Simulation summary

At the DFT-PBE level, a (11-20)-oriented surface of WSi3C4 in P3m1, trigonal (4.7-Å-thick slab) shows an electronic DOS in a window of about ±0.2 eV centered on the Fermi energy of 0.236 states/eV per atom.
According to DFT-PBE, the (010) surface of Al4P2AsSb in Cm (10.1 Å film) has an electron affinity (EA) of 4.52 eV.
At the DFT-PBEsol level, CrB-type niobium monoboride shows a ΔH_f of -0.85 eV atom⁻¹.
At the DFT-PBEsol level, AlSc5N6 in P31m, trigonal shows a lattice constant a of 6.277 Å, a length of lattice vector c of 4.434 Å, a calculated density of 3.685 g/cm3, an average nearest-neighbor distance ⟨d_NN⟩ of 2.051 Å and a minimum distance between any two atoms of 1.973 Å.
At the HSE06@PBE level, a (010)-oriented surface of PtPdRb4C4 in C2/m, monoclinic (5.3-Å-thick slab) shows a theoretical minimum direct band gap of 1.460 eV.
At the DFT-HSE06 level, bismuth tellurium iodide (BiTeI) in P63mc, hexagonal shows a theoretical maximum bandgap in the neighbourhood of the Fermi energy of 1.706 eV and a theoretical energy separation between the highest filled and lowest empty states of 1.706 eV. Measurements on BiTeI (trigonal polar layered, P3m1) find a band gap of 0.36 eV (optical spectroscopy).
At the DFT-PBE level, a (001)-oriented surface of rock-salt titanium(IV) carbide (6.5-Å-thick slab) shows an average nearest-neighbor distance ⟨d_NN⟩ of 2.128 Å, a slab thickness between the outermost nuclei of 4.376 Å and a minimum distance between any two atoms of 2.088 Å.
At the PBE+D3(BJ) level, elemental selenium (Se) in P3121, trigonal shows a theoretical maximum bandgap in the neighbourhood of the Fermi energy of 0.438 eV and a theoretical energy separation between the highest filled and lowest empty states of 0.438 eV. As measured, it has a band gap of 1.74 eV.
At the PET-OMat-S (machine-learned potential) level, Al5Cu4Fe in P4/mmm, tetragonal shows a softest optical mode frequency at q = 0 (negative if unstable) of 74.33 cm⁻¹.
At the DFT-PBE level, Ag substituting for Co in Co in Fm-3m (1 in 27) shows a ΔE_sub of 1.46 eV.
At the SevenNet-l3i5 (machine-learned potential) level, a (001)-oriented surface of B33 NiHf (10.0-Å-thick slab) shows a surface energy of 1.50 J/m².
At the PBE+D3(BJ) level, a sheet of NiPS3 in C2/m (2 layers) (remark: not the ground state) shows an electron work function of 5.23 eV.
According to DFT-PBEsol, SnGe2O6 in C2, monoclinic has an electron effective mass of 0.38 m_0.
According to PBE0@PBE, β-trisilicon tetranitride has a theoretical minimum direct band gap of 6.674 eV. In experiments on Si3N4 (γ, spinel, Fd-3m), the band gap is 5.05 eV (direct).
At the DFT-PBE level, bct elemental tin in I4/mmm, tetragonal shows a ρλ figure of merit for c-axis transport of 6.797 10⁻¹⁶ Ω m².
According to DFT-PBE, Ni2GeSi in P21/m, monoclinic has an average volume per atom of 13.0 Å³/atom.
According to DFT-PBEsol, Ge2BiSbTe2Se3 in Cm, monoclinic has a calculated density of 6.403 g/cm3, an average nearest-neighbor distance ⟨d_NN⟩ of 2.710 Å, a lattice constant a of 13.06 Å, a cell length b of 5.762 Å, a length of lattice vector c of 9.303 Å and a conventional-cell β of 134.2 deg.
At the HSEsol level, Cu on the Zn site (CuZn) in a sheet of zinc gallium sulfide (ZnGa2S4) (substitution level 1/4) shows a theoretical maximum bandgap in the neighbourhood of the Fermi energy of 0.674 eV and a theoretical energy separation between the highest filled and lowest empty states of 0.372 eV.
According to EAM (force field), a (010)-oriented surface of Mo2TaTi in Imm2, orthorhombic (6.7-Å-thick slab) has a surface energy of 1.95 J/m².
At the rev-vdW-DF2 level, a two-dimensional (2D) nanosheet of 2H-tungsten(IV) telluride in P63/mmc, hexagonal (3 monolayers) (remark: doubtful) shows a hole effective mass m_h* harmonically averaged over directions of 0.418 m_0.
At the DFT-PBEsol level, a (11-20)-oriented surface of Si3CGe2 in P3m1, trigonal (5.4-Å-thick slab) shows an electron work function of 4.86 eV.
According to DFT (LDA), TiNb2Al8 in C2/m has an electronic DOS in a window of about ±0.4 eV centered on the Fermi energy of 0.471 states/eV per atom.
At the DFT-PBE level, Ca12N4AsP3 in Pm, monoclinic shows an average volume per atom of 21.3 Å³/atom.
At the optB88-vdW level, a two-dimensional (2D) nanosheet of Sc4SeS5 (remark: doubtful) shows an ionisation energy of 6.79 eV.
According to DFT (LDA), B1 indium mononitride has an average volume per atom of 12.4 Å³/atom. As measured, InN (P63mc) has a volume of 15.39 Å³/atom (diffraction).
According to DFT-PBEsol, Hf substituting for Ti in TiSiO4 in C2 (1 in 6) has a theoretical maximum bandgap in the neighbourhood of the Fermi energy of 3.826 eV and a theoretical energy separation between the highest filled and lowest empty states of 3.826 eV.
At the PBE0 level, a (110)-oriented surface of GeSiO4 in I41md, tetragonal (4.3-Å-thick slab) shows an electron affinity (EA) of 4.57 eV.
According to HSE06@PBE, the (100) surface of theta-Al2O3 in C2/m (17.4 Å film) has a theoretical bandgap energy of 6.04 eV. When bulk Al2O3 (θ, C2/m) is measured, the band gap is 7.4 eV.
According to PBE+D3(BJ), a (101)-oriented surface of Cu2BaAs2 in I4/mmm, tetragonal (7.9-Å-thick slab) has an electronic DOS in a window of about ±0.2 eV centered on the Fermi energy of 0.453 states/eV per atom.
At the HSEsol level, magnesium indium selenide (MgIn2Se4) in R-3m, rhombohedral shows a theoretical bandgap energy of 1.13 eV.
At the DFT-PBEsol level, Pb on the Na site (PbNa) in NaK2Cl3 in P-3m1, trigonal (substitution level 1/4) shows a net spin magnetisation per cell of 1 Bohr magnetons and a largest local magnetic moment (spin contribution) of 0.191 Bohr magnetons.
At the r2SCAN+rVV10 level, a neutral W-site vacancy (VW) in tetragonal tungsten silicide (supercell of 27 atoms) shows an electronic DOS in a window of about ±0.4 eV centered on the Fermi energy of 0.148 states/eV per atom.